Calculated properties

formula  symmetry  theory  result  experiment
Mg8Ca13Te7O42  Cm, #8  DFT (r2SCAN)  formation energy per atom -2.5 eV per atom  -
Ca3PCl3  Pm-3m  r2SCAN+rVV10  density 2.37 g/cm^3; E_compound − E_competing phases -34 meV per atom; crystal binding energy relative to isolated atoms 4.38 eV per atom  -
Na2BiCuCl6  R3  r2SCAN+rVV10  density 3.50 g/cm^3; E_compound − E_competing phases 21 meV per atom; crystal binding energy relative to isolated atoms 3.14 eV per atom  -
CuZn2GaS4 (copper zinc gallium sulfide)  Pmn21, #31  DFT (r2SCAN)  formation energy per atom -0.8 eV per atom  -
W2NaO2Br6  Immm, #71  r2SCAN+rVV10  net magnetic moment μ 0.0 Bohr magnetons per atom  -
NdInS2 (neodymium indium sulfide)  Fd-3m, #227  r2SCAN+rVV10  density 4.95 g/cm^3; E_compound − E_competing phases 152 meV per atom  -
TlBiHg2Te4  P-3m1  r2SCAN+rVV10  calculated minimum vertical gap between the valence and conduction bands 0.95 eV  -
AlHSe  P3m1, #156  r2SCAN+rVV10  density 2.80 g/cm^3; E_compound − E_competing phases 52 meV per atom; crystal binding energy relative to isolated atoms 3.46 eV per atom  -
Pb2GeBr6  P31m, #157  r2SCAN+rVV10  net magnetic moment μ 0.0 Bohr magnetons per atom  -
KAlSiO4  P31c  DFT (r2SCAN)  ε_∞ 2.36; min. optical phonon freq. (Γ point) 19 cm⁻¹; maximum zone-center phonon frequency with LO-TO splitting 1130 cm⁻¹; average polar-mode frequency ⟨ω⟩ 43 cm⁻¹  -
GaSiAs  P3m1, #156  DFT (r2SCAN)  formation energy per atom -0.3 eV per atom  -
lutetium oxycarbonate  Cmcm, #63  DFT (r2SCAN)  density 7.98 g/cm^3; E_compound − E_competing phases -6 meV per atom; crystal binding energy relative to isolated atoms 6.81 eV per atom  -
UK2GeO6  P42/m, #84  r2SCAN+rVV10  volume 16 Å³ per atom  -
Li3ZnSbO5  Cm  DFT (r2SCAN)  formation energy per atom -1.9 eV per atom  -
Tl3SbS3  R3m  hybrid DFT (HSE06)  calculated minimum vertical gap between the valence and conduction bands 1.23 eV  -
Zr6RuSb2 (zirconium ruthenium antimonide)  I4/mmm, #139  DFT (r2SCAN)  density 7.22 g/cm^3; E_compound − E_competing phases 197 meV per atom; crystal binding energy relative to isolated atoms 5.53 eV per atom; DOS at E_F 0.47 per eV per atom  -
Os2AlSi (osmium aluminum silicide)  P21, #4  DFT (r2SCAN)  formation energy per atom -0.4 eV per atom  -
lithium chloride  P42/mnm, #136  DFT (r2SCAN)  volume 21 Å³ per atom  LiCl (Fm-3m): volume = 17.00 Å³/atom (diffraction)
Li2MgH4 (lithium magnesium hydride)  Fd-3m, #227  hybrid DFT (HSE06)  formation energy per atom -0.3 eV per atom  -
CaAgSb (calcium silver antimonide)  P-62m, #189  DFT (r2SCAN)  formation energy per atom -0.8 eV per atom  -
Rb2SnBr4 (rubidium tin bromide)  Cmce, #64  r2SCAN+rVV10  density 3.69 g/cm^3; E_compound − E_competing phases 51 meV per atom; crystal binding energy relative to isolated atoms 3.06 eV per atom  -
Tl2CdSiSe4  I-42m  HSE06 with spin-orbit coupling  calculated band gap 1.0 eV  -
ordered SnTe0.5S0.5  Pmn21, #31  DFT-PBE  formation energy per atom -0.3 eV per atom  -
KZn2As2  I4/mmm  rev-vdW-DF2  formation energy per atom -0.3 eV per atom  -